Computed values

- HfCSi2Te8 (P3m1): r²SCAN electronic density of states near the Fermi level (within about 0.4 eV) 0.606 states/eV per atom
- Co7Ge2Si2 (P3m1): LDA electronic density of states near the Fermi level (within about 0.4 eV) 1.073 states/eV per atom, spin polarization near EF -11.76 %, maximum atom-resolved spin moment 0.489 μB
- LaTaO4 (P-4m2): r²SCAN electron effective mass 0.84 m_0
- ordered AlP0.5As0.5 (P3m1): PBEsol electron effective mass 0.36 m_0
- WMo3Te8 (P-6m2), -2% uniaxial strain along [11-20]: rVV10 length of lattice vector c 28.59 Å, ρ_calc 7.854 g/cm^3, average nearest-neighbor distance 2.756 Å, minimum distance from Te to its nearest neighbors 2.755 Å, first-shell Te bond distance (max.) 2.774 Å, mean transverse normal strain 0.437 %
- NbWS2Se2 (P-6m2), at 1.5 GPa: r²SCAN electronic density of states near the Fermi level (within about 0.2 eV) 0.435 states/eV per atom
- Zr3TeSe3S2 (R3): PBEsol ΔHf -1.34 eV per atom
- LiZnN (P-43m): PET-MAD-S 1.6 (machine-learned potential) V/N 10.0 Å³ per atom; vs expt.: LiZnN (F-43m): volume 9.67 Å³/atom (diffraction)
- ordered In0.75Ga0.25P0.75Sb0.25 (Pm), uniaxial [010] strain of -0.5%: LDA V/N 25.5 Å³ per atom
- PtNi3GeSi3 (Pm), +0.5% (001) biaxial strain: PBEsol first-shell Pt bond distance (max.) 2.820 Å, relative change in the (001) interplanar spacing -0.538 %
- CoCu (Pmmn): EAM (force field) bulk modulus B0 135 GPa
- MgZn7O8 (Pm): PET-OMAD-S+D3(BJ) (machine-learned potential) V/N 11.6 Å³ per atom
- B1 barium monoselenide, uniaxial [111] strain of +1.2%: PBEsol cell length a 6.558 Å, ρ_calc 5.095 g/cm^3, average nearest-neighbor distance 3.279 Å, minimum distance from Ba to its nearest neighbors 3.279 Å, first-shell Ba bond distance (max.) 3.279 Å, mean transverse normal strain -0.391 %; vs expt.: unstrained BaSe (Fm-3m): a = 6.6 Å; unstrained BaSe (cubic, Fm-3m): density 5.02 g/cm³ (298 K)
- tin(II) oxide (Pmn21): LDA (remark: doubtful: it relaxed to a cell whose proportions differ from the given one's by over 8%) V/N 16.9 Å³ per atom; vs expt.: SnO (P4/nmm): volume 17.46 Å³/atom (diffraction)
- lithium gallium disulfide (Fdd2): LDA (remark: doubtful: it includes the strain energy of another functional's geometry) energy relative to the Pmn21 ordering -94.61 meV per atom
- D022 tantalum trialuminide: AM05 electronic density of states near the Fermi level (within about 0.2 eV) 0.159 states/eV per atom, mean magnitude of the group velocity on the Fermi surface 3.519 10⁵ m/s